DFT results

wurtzite indium(III) nitride (P63mc, no. 186), (0001) biaxial strain, ε = +1.6%
functional: DFT-LDA
remark: doubtful: the gap is so narrow that the bands may be crossed or inverted
calculated band gap: 0.0 eV
experimental value: unstrained InN (wurtzite, P63mc): band gap 0.67 eV (300 K)

silver copper gallium selenide (AgCuGa2Se4) (I-4, no. 82), uniaxial strain ε = -1.5% along [110]
functional: GGA-PBEsol
energy relative to the unstrained cell: 1.126 meV/atom
uniaxial stress, positive in tension: -1.043 GPa

Co-Ir-Al compound CoIrAl5 (Cm, no. 8)
functional: GGA-PBE
remark: doubtful: it includes the strain energy of another functional's geometry
formation energy: -0.3 eV/atom

Zr3MoN2 (Imm2)
functional: r²SCAN
density of states within about 0.2 eV of the Fermi level: 0.502 states/eV per atom

titania (P6222, no. 180)
functional: GGA-PBE
remark: without LO-TO splitting
highest zone-center phonon frequency: 953 cm-1
experimental value: TiO2 (P42/mnm): highest zone-centre phonon 828 cm⁻¹ (300 K, polarised Raman)

ZnSn2O5 (Cmcm)
functional: revTPSS
remark: doubtful: it includes the strain energy of another functional's geometry
formation energy: -1.6 eV/atom

Mo4Te3 (R-3m)
functional: PET-OMAD-S (machine-learned potential)
volume: 19 Å³/atom

TaWS4 (Cm)
functional: GGA-PBE
remark: doubtful: the average over energy may be far from the value at the Fermi level itself, and can even change the other way
density of states within about 0.4 eV of the Fermi level: 0.318 states/eV per atom